Within DFT-LDA, LuNbO2Se2 (P-4m2) (pressurized to 2 GPa) (remark: doubtful) is found to have a density of states within about 0.2 eV of the Fermi level of 0.268 states/eV per atom. NbMoS4 (P-6m2) (+4.5% biaxial strain parallel to (0001)) was studied in r2SCAN+SOC, where its density of states within about 0.2 eV of the Fermi level equals 0.486 states/eV per atom. VPtS2Se2 (P-3m1) was studied in revPBE, where its density of states within about 0.2 eV of the Fermi level equals 0.335 states/eV per atom, its spin polarisation near the Fermi level equals 63.36 % and its largest spin moment on one atom equals 1.227 μB. RuCo (Pm-3m) was studied in DFT (PBEsol), where its density of states within about 0.2 eV of the Fermi level equals 1.703 states/eV per atom, its mean Fermi velocity equals 3.143 10⁵ m/s, its spin polarisation near the Fermi level equals -52.90 %, its largest spin moment on one atom equals 1.287 μB and its energy relative to the P3m1 structure equals 225.3 meV/atom. ordered Si0.5Ge0.5 (P63/mmc) (using the SiSn cell parameters) was studied in revPBE, where its density of states within about 0.2 eV of the Fermi level equals 0.555 states/eV per atom. ZrN (Fm-3m) (on the lattice of TiN) was studied in AM05, where its density of states within about 0.2 eV of the Fermi level equals 0.252 states/eV per atom, its mean Fermi velocity equals 12.45 10⁵ m/s, its shear modulus (Hill average) equals 257.9 GPa, its Young's modulus (Hill average) equals 685.2 GPa, its elastic constant C11 equals 1513 GPa and its elastic constant C12 equals 241.1 GPa. Measurements on unstrained ZrN (cubic rocksalt, Fm-3m) find a shear modulus of 157 GPa. Measurements on unstrained ZrN (fcc, Fm-3m) find a Young's modulus of 510 GPa. Within DFT (PBEsol), Ga3As2N5 (I-4m2) is found to have a density of states within about 0.2 eV of the Fermi level of 0.339 states/eV per atom. PtNi3GeSi3 (Pm) was studied in DFT-LDA, where its density of states within about 0.2 eV of the Fermi level equals 0.290 states/eV per atom. Within DFT-LDA, 3R-TaS2 is found to have a density of states within about 0.2 eV of the Fermi level of 0.742 states/eV per atom, a mean Fermi velocity of 2.784 10⁵ m/s, a shear modulus (Hill average) of 39.34 GPa, a Young's modulus (Hill average) of 98.55 GPa, an elastic constant C11 of 217.9 GPa and an elastic constant C12 of 72.08 GPa. Within DFT (PBEsol), MnFe3N (Pm-3m) (remark: doubtful) is found to have a density of states within about 0.2 eV of the Fermi level of 1.279 states/eV per atom. ordered Sr0.5Ba0.5PbS3 (I-42m) (pressurized to 3 GPa) was studied in r2SCAN meta-GGA (remark: doubtful), where its density of states within about 0.2 eV of the Fermi level equals 0.076 states/eV per atom. Li2Bi (Fd-3m) (using the Au2Bi cell parameters) was studied in DFT (PBE), where its density of states within about 0.2 eV of the Fermi level equals 0.541 states/eV per atom. low-temperature phase MnBi (P63/mmc) was studied in rSCAN, where its density of states within about 0.2 eV of the Fermi level equals 0.365 states/eV per atom, its mean Fermi velocity equals 6.833 10⁵ m/s, its spin polarisation near the Fermi level equals 17.97 % and its largest spin moment on one atom equals 4.050 μB. When MnBi (P63/mmc) is measured, the ordered moment is 3.5 μB (single crystal, for Mn, 300 K, single-crystal neutron diffraction). MgPtAgGa (F-43m) was studied in DFT (PBE), where its density of states within about 0.2 eV of the Fermi level equals 0.327 states/eV per atom and its mean Fermi velocity equals 9.992 10⁵ m/s. Within DFT-LDA, FeCoB2 (Amm2) (+2% axial strain in the [100] direction) is found to have a density of states within about 0.2 eV of the Fermi level of 0.708 states/eV per atom, a mean Fermi velocity of 1.868 10⁵ m/s, a spin polarisation near the Fermi level of -26.68 % and a largest spin moment on one atom of 0.707 μB. Within r2SCAN+rVV10, VPtSe4 (P2/m) (pressurized to 1 GPa) is found to have a density of states within about 0.2 eV of the Fermi level of 0.488 states/eV per atom, a spin polarisation near the Fermi level of 51.61 % and a largest spin moment on one atom of 1.571 μB. Ir4Ni2Ge3 (Amm2) was studied in SCAN, where its density of states within about 0.2 eV of the Fermi level equals 0.632 states/eV per atom. Within AM05, Ga3PSb2 (I4/mmm) is found to have a density of states within about 0.2 eV of the Fermi level of 0.479 states/eV per atom. SnMoS4 (P2/m) (on the lattice of SnMoSe4) was studied in rev-vdW-DF2 (remark: doubtful), where its density of states within about 0.2 eV of the Fermi level equals 0.372 states/eV per atom. Pt3Hg (Pm-3m) (+1.6% biaxial (111) strain at constant perpendicular cell length) was studied in r2SCAN meta-GGA, where its density of states within about 0.2 eV of the Fermi level equals 0.982 states/eV per atom, its mean Fermi velocity equals 3.889 10⁵ m/s, its energy relative to the unstrained cell equals 11.08 meV/atom and its mean in-plane stress, positive in tension equals 6.383 GPa. Within PW91, Li2Be2CTe (P4mm) is found to have a density of states within about 0.2 eV of the Fermi level of 0.174 states/eV per atom. Ba2ZrTe4 (I4/mmm) was studied in DFT (PBE) (remark: doubtful), where its density of states within about 0.2 eV of the Fermi level equals 0.119 states/eV per atom. ordered Hf0.5Zr0.25Ti0.25Si (Pm) (-0.8% biaxial strain parallel to (010)) was studied in DFT (PBE), where its density of states within about 0.2 eV of the Fermi level equals 0.253 states/eV per atom, its energy relative to the unstrained cell equals 1.885 meV/atom and its mean in-plane stress, positive in tension equals -2.282 GPa. Within DFT (PBE), C15 LaNi2 (Fd-3m) (-1% biaxial strain in the (110) plane) is found to have a density of states within about 0.2 eV of the Fermi level of 0.603 states/eV per atom, an energy relative to the unstrained cell of 1.549 meV/atom and a mean in-plane stress, positive in tension of -1.375 GPa. An isolated sheet of SrZrTe6 was studied in DFT (PBE), where its density of states within about 0.2 eV of the Fermi level equals 0.380 states/eV per atom. Within DFT (PBE), D022 MoAl3 ([110] axis strained by +1.6%, remaining dimensions unchanged) is found to have a density of states within about 0.2 eV of the Fermi level of 0.817 states/eV per atom, a mean Fermi velocity of 2.850 10⁵ m/s, an energy relative to the unstrained cell of 3.552 meV/atom and a uniaxial stress, positive in tension of 4.470 GPa. Within r2SCAN meta-GGA, Si2GeSn (R3m) (-1.5% uniaxial strain along [11-20]) is found to have a density of states within about 0.2 eV of the Fermi level of 0.032 states/eV per atom, an energy relative to the unstrained cell of 2.123 meV/atom and a uniaxial stress, positive in tension of -1.849 GPa. Within TPSS, InWAs3 (R-3c) is found to have a density of states within about 0.2 eV of the Fermi level of 0.486 states/eV per atom. Within DFT (PBE), Hf3Zr3Al2N2 (Amm2) (+2.4% biaxial strain in the (100) plane) is found to have a density of states within about 0.2 eV of the Fermi level of 0.522 states/eV per atom. Ru was studied in DFT-LDA, where its density of states within about 0.2 eV of the Fermi level equals 0.774 states/eV per atom, its mean Fermi velocity equals 6.739 10⁵ m/s and its energy relative to the fcc structure equals -116.7 meV/atom. Within r2SCAN+rVV10, Ga4P3 (R-3m) (remark: doubtful) is found to have a density of states within about 0.2 eV of the Fermi level of 0.265 states/eV per atom. Within DFT-LDA, Au4NI (I-4m2) is found to have a density of states within about 0.2 eV of the Fermi level of 0.177 states/eV per atom.